1. TaV5Nb (space group P-1): HSE computed VBM–CBM gap 0.0 eV
2. TaMn2B4 (space group Immm), (010) face, thickness t = 7.8 Å: GGA-PBEsol computed VBM–CBM gap 0.0 eV
3. Co3Ga4 (space group R-3m), (0001) surface, 12.8 Å film: r²SCAN computed VBM–CBM gap 0.0 eV
4. TaTi4C5 (space group I4/m), (001) face, thickness t = 6.5 Å: HSE computed VBM–CBM gap 0.0 eV
5. RhZn2Ga (space group P63/mmc), (0001) surface, 4.0 Å film: r2SCAN+D3(BJ) computed VBM–CBM gap 0.0 eV
6. PbCO2Cl (space group C2/m): HSE12s computed VBM–CBM gap 4.6 eV
7. ZrCoSi (space group P4/nmm): r2SCAN+rVV10 computed VBM–CBM gap 0.0 eV
8. BeZn2Te3 (space group P3m1): HSE computed VBM–CBM gap 2.7 eV
9. K2CdSnS4 (space group I-42m): vdW-DF-cx computed VBM–CBM gap 2.3 eV; vs expt.: K2CdSnS4 (monoclinic): band gap = 2.2 eV
10. Hf2Zr2C (space group C2/m): HSE computed VBM–CBM gap 0.0 eV
11. BaCu2S2 (space group Pnma): HSE computed VBM–CBM gap 2.1 eV; vs expt.: band gap = 2.3 eV (α)
12. Ta7V6 (space group R-3m), (10-11) face, thickness t = 12.9 Å: BEEF-vdW computed VBM–CBM gap 0.0 eV
13. Cu2GaAlTe4 (space group Fmm2): evGW0@r2SCAN computed VBM–CBM gap 0.9 eV; vs expt.: Cu2GaAlTe4 (alloy, I-42d): band gap = 1.45 eV (nanostructure)
14. Ga4BNP4 (space group Cm), (010) face, thickness t = 3.6 Å: HSE computed VBM–CBM gap 2.6 eV
15. tetragonal double perovskite barium yttrium tantalate: HSE computed VBM–CBM gap 5.1 eV; vs expt.: Ba2YTaO6 (Fm-3m): band gap = 4.6 eV (powder, diffuse reflectance)
16. MgPtIn, (110) film, ca. 11 Å thick: GGA-PBEsol computed VBM–CBM gap 0.0 eV
17. La3GeS2 (space group Immm), (001) face, thickness t = 18.8 Å: HSE computed VBM–CBM gap 0.0 eV
18. TiCu2 (space group Cmcm): GGA-PBEsol computed VBM–CBM gap 0.0 eV
19. Cs3RbLi4Si2O8 (space group P1): GGA-PBEsol computed VBM–CBM gap 4.2 eV
20. LaYSi2 (space group Amm2): HSE computed VBM–CBM gap 0.0 eV
21. La3Y2 (space group R-3m), (0001) face, thickness t = 14.6 Å: HSE computed VBM–CBM gap 0.0 eV
22. CaLa2Pt2 (space group P4/mbm), (101) face, thickness t = 14.4 Å: GGA-PBEsol computed VBM–CBM gap 0.0 eV
23. gold (space group Im-3m): GGA-PBEsol computed VBM–CBM gap 0.0 eV; vs expt.: Au (Fm-3m): band gap = 0 eV (a metal, no gap)
24. molybdenum(IV) bromide (space group C2/m): rVV10 computed VBM–CBM gap 0.0 eV